We ran DFT (r2SCAN) on cubic AgCu4Er (space group No. 216) and found that its ρ_calc is 10.07 g/cm³, its signed distance to the hull of all other phases (positive above) is -47 meV per atom and its DOS at EF is 0.57 per eV per atom. We ran DFT (r2SCAN) on orthorhombic hexavanadium tridecaoxide (space group No. 69) and found that its average volume per atom is 11.3 Å^3/atom. When V6O13 (Pc) is measured, the volume is 11.52 Å³/atom (95 K, diffraction).